Simulation summary

ordered Ga0.5Al0.5As0.5P0.5 (R3m) / DD-r2SCANH with spin-orbit coupling / calculated band-gap energy: 2.0 eV
sulvanite-type copper tantalum sulfide / AMSET without the carriers' screening of phonons (r2SCAN's bands fitted to HSE06's, with spin-orbit coupling) / μ_h (AMSET, 600 K): 59 cm2/V·s / peak thermoelectric power factor (PF) for holes calculated with AMSET at 600 K: 31.3 μW/(cm K²) / Seebeck coefficient calculated with AMSET at 600 K and a hole concentration of 10¹⁹ cm⁻³: 498 uV/K / figure of merit zT at 600 K and optimal hole doping, using an assumed value of κ_l: 1.09 / hole mobility μ_h at 600 K along the second-highest-mobility axis (AMSET): 59 cm2/V·s / Fröhlich scattering rate for holes in the pristine material at 600 K: 26.1 per ps
ordered BeSnAs1.5P0.5 (C2) / DD-RSH-CAM with spin-orbit coupling / calculated DD-RSH-CAM direct–fundamental gap difference E_g,dir − E_g: 0.15 eV
Zn2Sn2AsP3 (C2) / r2SCANh / high-frequency relative permittivity: 10.21 / minimum optical phonon frequency at q = 0: 81 cm^-1 / maximum phonon frequency ω_max at Γ (with NAC): 361 cm^-1
cubic antiperovskite K3OI / Boltzmann equation in r2SCAN / off-diagonal fraction κ_OD/κ_L at 300 K (BTE, r2SCAN): 14.26 % / ratio of maximum to minimum directional lattice thermal conductivity at 300 K from the Boltzmann transport equation with the r2SCAN functional: 1.00 / r2SCAN BTE phonon thermal conductivity κ_ph in the direction of poorest heat conduction at 300 K: 0.86 W m⁻¹ K⁻¹ / mean relative spectral width of the phonon modes at 300 K from Boltzmann transport theory at the r²SCAN level: 6.19 % / average lattice thermal conductivity at 300 K (r2SCAN): 0.858 W m⁻¹ K⁻¹
lutetium mercury oxide Lu2HgO4 (C2/m), (201) slab / r²SCAN / surface formation energy: 0.8 J m-2
mercury indium telluride HgIn4Te3 (P2/c) / r²SCAN / formation enthalpy: -0.3 eV per atom
zinc zirconium nitride ZnZr6N4 (Cmcm) / r²SCAN / average volume per atom: 14 Å3/atom
intermetallic Ca2PdGa7(112) slab (P-4m2) / r²SCAN / work function Φ: 4.0 eV
intermetallic ScNi (Pm-3m), wavelength: 250, thickness: 10 / GGA-PBEsol / color coordinate b*: -2 / CIE 1976 a,b chroma: 3 / solar absorptivity of a planar surface: 42 % / T_vis (daylight, 10 nm thick film): 41 % / width of the photon-energy range with indefinite permittivity: 0.00 eV / difference in %R between polarizations (λ = 250 nm): 0 points
lithium copper selenide LiCu2Se2 (P-3m1) / r²SCAN / ħω_p (r²SCAN): 3.06 eV / r2SCAN square-wire resistivity ρ (w = 8 nm, T = 300 K): 59.4 μΩ·cm / resistivity due to phonon scattering at 77 K, calculated with Ziman's formula: 9.27 μΩ·cm / r2SCAN Drude scattering time τ at 300 K: 10.2 fs / temperature coefficient of resistivity (TCR) due to electron-phonon scattering at 300 K, calculated with r2SCAN: 0.354 % per K / r2SCAN electrical resistivity anisotropy ratio (max/min): 1.77
TiGeO4 (I41md) / r²SCAN / formation enthalpy: -2.5 eV per atom
Mg4CdTe5 (P3m1), pair: Cd Mg / a learned potential, in random cells that it relaxed and DFT didn't / ordering energy ΔE_ord from a machine-learned interatomic potential, in cells optimised with that potential and not with DFT: 1 meV per atom
intermetallic PaPb3 (Pm-3m) / OFR2 / net spin moment: 0.0 μB per atom
barium zinc molybdenum fluoride BaZnMoF7 (P21/c) / r²SCAN / formation enthalpy: -3.1 eV per atom
AlNbO4 (P2/c), temperature: 300 / r²SCAN / c-axis lattice thermal conductivity at 300 K from the Boltzmann transport equation with r2SCAN: 12.37 W m⁻¹ K⁻¹; vs lab value: AlNbO4 (C2/m): thermal conductivity = 2 W/(m K) (polycrystal, 90.6% dense, 298 K, laser flash with DSC heat capacity)
SmCo2P2 (I4/mmm) / r²SCAN / formation enthalpy: -1.0 eV per atom
GaGeBi (I4mm) / r2SCAN+rVV10 / net spin moment: 0.0 μB per atom
PdP2O6 (Pmna) / r²SCAN / mass density: 3.59 g cm⁻³ / formation energy with respect to competing phases: -45 meV per atom / crystal binding energy relative to isolated atoms: 4.95 eV per atom
barium copper tin selenide(100) slab (Ama2) / r²SCAN / surface formation energy: 0.5 J m-2
delafossite copper aluminum dioxide (R-3m) / r²SCAN / c-axis lattice thermal conductivity at 300 K from the Boltzmann transport equation with r2SCAN: 74.78 W m⁻¹ K⁻¹ / phonon mean-free-path at a normalised accumulated thermal conductivity of 0.5 at 300 K (Peierls–Boltzmann equation, r²SCAN): 83.4 nm / Tr(κ_L)/3 of the isotopically pure material at 300 K (BTE, r2SCAN functional): 63.33 W m⁻¹ K⁻¹ / Γ_4ph/Γ_total of heat-carrying phonons at 300 K (r2SCAN, BTE): 9.1 % / highest principal lattice thermal conductivity (LTC) at 300 K from an r2SCAN phonon BTE calculation: 74.78 W m⁻¹ K⁻¹; vs lab value: thermal conductivity = 3.5 W/(m K) (delafossite, 298 K, bulk material)
sodium zinc indium telluride NaZn2InTe4 (I-4), temperature: 300 / r²SCAN / c-axis lattice thermal conductivity at 300 K from the Boltzmann transport equation with r2SCAN: 2.06 W m⁻¹ K⁻¹
BiTeO4 (Cc) / r2SCAN+rVV10, an upper bound / ferroelectric double-well depth: 240.8 meV per atom
CdInPS (R3m) / r²SCAN / highest principal lattice thermal conductivity (LTC) at 300 K from an r2SCAN phonon BTE calculation: 19.17 W m⁻¹ K⁻¹